DFT results

formula  space group  theory  remark  result  measured
Si (silicon)  -  MACE-MPA-0 (machine-learned potential)  -  polycrystalline shear modulus in the Voigt-Reuss-Hill approximation 49.17 GPa; VRH Young's modulus 124.0 GPa; total energy per atom referenced to the hexagonal diamond (lonsdaleite) phase 2.89 meV per atom; VRH Poisson's ratio 0.261; HV (empirical estimate) 7.425 GPa; isotropic aggregate VP 8.158 km s⁻¹  shear modulus = 64.1 GPa, Young's modulus = 160 GPa (roughly), Poisson's ratio = 0.28 (298 K), Knoop hardness = 1150 kgf/mm² (diamond, 300 K), longitudinal speed of sound = 8490 m/s (typical value)
ScAl3O6  R-3  SevenNet-0 (machine-learned potential)  -  polycrystalline shear modulus in the Voigt-Reuss-Hill approximation 106.1 GPa; VRH Young's modulus 272.4 GPa; frequency of the highest optical mode at Γ in the computed cell 755.1 cm-1; total-energy difference E − E(ordered R3) 12.78 meV per atom; VRH Poisson's ratio 0.284; isotropic aggregate VP 9.523 km s⁻¹  -
ScInSi2O7  C2  SevenNet-l3i5 (machine-learned potential)  -  polycrystalline shear modulus in the Voigt-Reuss-Hill approximation 63.90 GPa; VRH Young's modulus 168.2 GPa; VRH Poisson's ratio 0.316; isotropic aggregate VP 7.638 km s⁻¹; speed of sound (shear waves, polycrystal) 3.958 km s⁻¹; θD from elastic constants 574.0 K  -
orthorhombic Li2NiO2  -  MACE-MPA-0 (machine-learned potential)  doubtful: it relaxed to a cell whose proportions differ from the given one's by over 8%  polycrystalline shear modulus in the Voigt-Reuss-Hill approximation 40.94 GPa; VRH Young's modulus 101.8 GPa; VRH Poisson's ratio 0.243; isotropic aggregate VP 6.041 km s⁻¹; speed of sound (shear waves, polycrystal) 3.519 km s⁻¹; θD from elastic constants 530.7 K  -
CdZn3S4  P3m1  Stillinger-Weber (force field)  -  polycrystalline shear modulus in the Voigt-Reuss-Hill approximation 31.47 GPa; VRH Young's modulus 83.59 GPa; C11 128.5 GPa; C12 57.08 GPa; C13 57.12 GPa; C33 129.1 GPa  -
wurtzite boron nitride  -  LDA  -  polycrystalline shear modulus in the Voigt-Reuss-Hill approximation 405.3 GPa; VRH Young's modulus 911.6 GPa; C11 992.2 GPa; C12 148.5 GPa; C13 65.46 GPa  BN (cubic, F-43m): shear modulus = 405 GPa (polycrystal, 298 K, binderless sintered, grain size 2-12 um); BN (h-BN, P63/mmc): Young's modulus = 84 GPa (ceramic, 298 K)
AgCu2Sb  P3m1  PET-MAD-S 1.6 (machine-learned potential)  -  polycrystalline shear modulus in the Voigt-Reuss-Hill approximation 11.90 GPa; VRH Young's modulus 34.08 GPa; C11 116.7 GPa; C12 93.27 GPa; C13 61.80 GPa; C33 96.55 GPa  -
CdZn5S3Se3  Cm  Stillinger-Weber (force field)  -  polycrystalline shear modulus in the Voigt-Reuss-Hill approximation 35.32 GPa; VRH Young's modulus 92.38 GPa; VRH Poisson's ratio 0.308; isotropic aggregate VP 5.134 km s⁻¹; speed of sound (shear waves, polycrystal) 2.706 km s⁻¹; θD from elastic constants 320.7 K  -
Sn2GeSi3N8  Pm  SevenNet-0 (machine-learned potential)  -  polycrystalline shear modulus in the Voigt-Reuss-Hill approximation 57.08 GPa; VRH Young's modulus 153.6 GPa; VRH Poisson's ratio 0.345; HV (empirical estimate) 8.619 GPa; isotropic aggregate VP 7.232 km s⁻¹; speed of sound (shear waves, polycrystal) 3.515 km s⁻¹  -
CuPTe2  P-4m2  SevenNet-0 (machine-learned potential)  -  polycrystalline shear modulus in the Voigt-Reuss-Hill approximation 5.91 GPa; VRH Young's modulus 16.87 GPa; C11 87.52 GPa; C12 71.52 GPa; C13 40.69 GPa; C33 28.05 GPa  -
alpha-tungsten(VI) oxide  P4/nmm  PET-OMAD-S (machine-learned potential)  -  polycrystalline shear modulus in the Voigt-Reuss-Hill approximation 94.73 GPa; VRH Young's modulus 240.3 GPa; total energy with respect to the P-421m structure 3.75 meV per atom; VRH Poisson's ratio 0.268; isotropic aggregate VP 6.577 km s⁻¹; speed of sound (shear waves, polycrystal) 3.700 km s⁻¹  -
Sn5Si3  P3m1  GFN1-xTB (tight binding)  -  polycrystalline shear modulus in the Voigt-Reuss-Hill approximation 17.61 GPa; VRH Young's modulus 47.41 GPa; C11 68.52 GPa; C12 34.94 GPa; C13 41.08 GPa; C33 103.8 GPa  -